{"formula": "HfNi6Al", "sg": "P-6m2", "xc": "HSE12", "theoretical electronic band gap [eV]": 0.00}
{"formula": "CuTi2Sb3", "sg": "P-4m2", "xc": "HSE06 hybrid DFT", "mean atomic volume [A^3/atom]": 19.6, "expt.": "volume 22.18 Å³/atom (diffraction)"}
{"formula": "ZnTiF6", "sg": "Fm-3m", "xc": "GGA-PBEsol", "formation energy [eV per atom]": -3.01}
{"formula": "Li2SrCaSb2", "sg": "P-3m1", "xc": "GGA-PBEsol", "remark": "doubtful", "static dielectric constant κ": 24.8}
{"formula": "Ga3P2Sb", "sg": "I-4m2", "case": "+2.4% equibiaxial strain in (001), other strain components zero", "xc": "r2SCAN meta-GGA", "energy difference ΔE with respect to the unstrained lattice [meV per atom]": 12.75, "mean in-plane stress (negative in compression) [GPa]": 3.649}
{"formula": "YAgS2", "sg": "P3m1", "xc": "SCAN+rVV10", "direction-averaged hole mass mh (harmonic mean) [m0]": 0.988}
{"formula": "Pt7Au", "sg": "Fm-3m", "xc": "N12", "G_VRH [GPa]": 58.49, "VRH-averaged elastic modulus E [GPa]": 162.7, "elastic tensor component C11 [GPa]": 296.8, "elastic tensor component C12 [GPa]": 223.7, "elastic tensor component C44 [GPa]": 80.10, "VRH Poisson's ratio": 0.391}
{"formula": "TiAgAl5", "sg": "P4/mmm", "xc": "EAM (force field)", "mean atomic volume [A^3/atom]": 18.5}
{"formula": "CsMgTlF4", "sg": "I4mm", "xc": "GGA-PBEsol", "elastic tensor component C13 [GPa]": 18.78, "elastic tensor component C33 [GPa]": 39.79, "elastic tensor component C44 [GPa]": 4.80, "VRH Poisson's ratio": 0.334}
{"formula": "InGaPAs", "sg": "P3m1", "case": "+1.6% (10-10) biaxial strain", "xc": "r2SCANh", "theoretical min. direct gap [eV]": 0.726}
{"formula": "Cs3RbCu2P2", "sg": "Pm", "xc": "SevenNet-l3i5 (machine-learned potential)", "remark": "doubtful: it relaxed to a cell whose proportions differ from the given one's by over 8%", "mean atomic volume [A^3/atom]": 32.5}
{"formula": "KAuBr2", "sg": "P63/mmc", "xc": "GGA-PBEsol", "bulk elastic modulus [GPa]": 9}
{"formula": "In6GaP7", "sg": "R3m", "xc": "HSE06 hybrid DFT", "theoretical min. direct gap [eV]": 1.267}
{"formula": "HfTi2SiC4", "sg": "P3m1", "case": "+1.6% equibiaxial strain in (0001), other strain components zero", "xc": "GGA-PBEsol", "remark": "without LO-TO splitting", "highest Γ-point phonon frequency [cm^-1]": 780}
{"formula": "Cu2NiSnO4", "sg": "P2/m", "xc": "revPBE0", "theoretical electronic band gap [eV]": 2.71}
{"formula": "IrPS", "sg": "P213", "xc": "GGA-PBEsol", "remark": "without LO-TO splitting", "highest Γ-point phonon frequency [cm^-1]": 469}
{"formula": "Nb2MoO8", "sg": "P1", "case": "+2.4% equibiaxial strain in (001), other strain components zero", "xc": "SevenNet-l3i5 (machine-learned potential)", "energy difference ΔE with respect to the unstrained lattice [meV per atom]": 11.50, "mean in-plane stress (negative in compression) [GPa]": 4.770}
{"formula": "NbRhCo4", "sg": "F-43m", "xc": "GGA-PBEsol", "lowest q = 0 optical phonon frequency ν_opt (minus sign if imaginary) [cm^-1]": 101.5}
{"formula": "OsSn", "sg": "P213", "xc": "HSE06 hybrid DFT", "theoretical electronic band gap [eV]": 0.63}
{"formula": "Nb5Zn", "sg": "P-62m", "case": "on the lattice of Zr5Zn", "xc": "r2SCAN+SOC", "near-Fermi-level density of states (DOS, window half-width ≈ 0.2 eV) [states/eV per atom]": 1.334}
{"formula": "CsCaBr3", "sg": "P4/mbm", "xc": "optB88-vdW", "remark": "doubtful: it includes the strain energy of another functional's geometry", "formation energy [eV per atom]": -2.36}
{"formula": "Tl2AgRhH6", "sg": "P-3m1", "xc": "HSE06 hybrid DFT", "lowest q = 0 optical phonon frequency ν_opt (minus sign if imaginary) [cm^-1]": -138.8}
{"formula": "CdAl4As4S", "sg": "R3m", "xc": "GGA-PBEsol", "Debye temperature derived from elastic moduli [K]": 342.9}
{"formula": "Pt4Ag", "sg": "I4/m", "case": "same cell size and shape as Pt4Cu", "xc": "r2SCAN meta-GGA", "remark": "without LO-TO splitting", "highest Γ-point phonon frequency [cm^-1]": 219}
{"formula": "ZrInAl2", "sg": "I-4m2", "xc": "HSE06 hybrid DFT", "remark": "without LO-TO splitting", "highest Γ-point phonon frequency [cm^-1]": 312}
{"formula": "In2Ga2AlAs5", "sg": "I-4m2", "xc": "GGA-PBEsol", "bulk elastic modulus [GPa]": 64}
{"formula": "Pb3Se4", "sg": "Pbam", "xc": "GGA-PBEsol", "mean atomic volume [A^3/atom]": 28.0}
{"formula": "In2Al5N4As3", "sg": "R3m", "xc": "HSE06 hybrid DFT", "formation energy [eV per atom]": -0.59}
{"formula": "La3YO8", "sg": "Cm", "xc": "GGA-PBEsol", "bulk elastic modulus [GPa]": 134}
{"formula": "FeRhCoSi", "sg": "F-43m", "case": "+2% uniaxial deformation along [001], cell otherwise fixed", "xc": "MACE-MPA-0 (machine-learned potential)", "energy difference ΔE with respect to the unstrained lattice [meV per atom]": 3.888, "uniaxial stress (tension positive) [GPa]": 4.947}
{"formula": "Al2GaPO7", "sg": "Cm", "xc": "SevenNet-0 (machine-learned potential)", "bulk elastic modulus [GPa]": 157}
{"formula": "NbSe2Br2", "sg": "C2/m", "case": "same cell size and shape as NbSe2I2", "xc": "HISS", "theoretical min. direct gap [eV]": 2.391}